Compound  Space group  Case  experiment  Theory  Mean atomic volume [A^3/atom]
KNiP3O9  R3  under biaxial strain of +1.5% in the (11-20) plane  unstrained KNiP3O9 (R3): volume 14.58 Å³/atom (diffraction)  GGA-PBE  16
ScCu2PS2  I4/mmm  -  -  MACE-MPA-0 (machine-learned potential)  18
pyrite-type RuTe2  -  -  volume 21.75 Å³/atom (diffraction)  r²SCAN  22
In4Ga4P5As3  Cm  -  -  PBE+D3(BJ)  24
Sc3AlO6  Cm  at 4 GPa  -  GGA-PBE  12
PbSi5  P2/m  -  -  PET-OMAD-S (machine-learned potential)  23
CuZnO2  Ima2  -  -  GGA-PBE  12
MgO  Fm-3m  -  volume 9.34 Å³/atom (diffraction)  PBE+D3(BJ)  9
beta′-ZnAu  -  -  volume 15.48 Å³/atom (diffraction)  GGA-PBEsol  15
Ba2Bi2O5  P21/c  +1.2% biaxial strain in the (001) plane  -  CHGNet 0.3.0 (machine-learned potential)  21
SnLa2TiO6  R-3  -  -  GGA-PBE  15
V2FeAu  P4/mmm  at 8 GPa  -  GGA-PBEsol  13
Pb2SrIrO6  Fm-3m  under 3 GPa pressure  -  CHGNet 0.3.0 (machine-learned potential)  15
In3GaP4  P-43m  -  -  SevenNet-l3i5 (machine-learned potential)  25
TaWCr2P4  Amm2  under 3 GPa pressure  -  r²SCAN  14
α-Tl  -  -  volume 28.04 Å³/atom (5 K, diffraction)  GGA-PBE  31
alpha-quartz SiO2  P3121  -3% biaxial strain in the (0001) plane  unstrained SiO2 (P3221): volume 12.55 Å³/atom (diffraction)  PET-OMat-S (machine-learned potential)  13
GaTaAs2Cl2  Pm  under 1 GPa pressure  -  PBE+D3(BJ)  21
Mg2SnGeN4  Pc  +2% uniaxial strain along [001]  -  PET-MAD-S 1.6 (machine-learned potential)  13
SnC  P6_3mc  -1.6% [1-100] uniaxial strain  -  GGA-PBE  16
Y2GeSiO7  Cm  under biaxial strain of +0.5% in the (010) plane  -  GGA-PBE  14
zinc-blende TaC  -  -  TaC (Fm-3m): volume 11.04 Å³/atom (diffraction)  optB88-vdW  14
B5NP4  Cm  -  -  PET-OMat-S (machine-learned potential)  10
ScGaO3  Pnma  +1.5% [001] uniaxial strain  -  GGA-PBE  10
In2GaAlSb4  P-4m2  -  -  SevenNet-l3i5 (machine-learned potential)  33
CrMn2GaN  P4/mmm  P4/mmm configuration, 33% heteroatomic pairs  -  LDA  10
SnGe3Si2N8  Pm  -  -  GGA-PBE  13
Fe7CoPtNi5  P4mm  -  -  PET-OMat-S (machine-learned potential)  11
TiGeO4  Cmmm  -  -  rSCAN  10
tetragonal BiOCl  P4/nmm  -1% [001] uniaxial strain  unstrained BiOCl (P4/nmm): volume 18.52 Å³/atom (diffraction)  LDA  18
YAl2Ge2  P-3m1  -  volume 20.52 Å³/atom (diffraction)  PET-OMAD-S (machine-learned potential)  20
InAuO  Cmme  -  -  LDA  19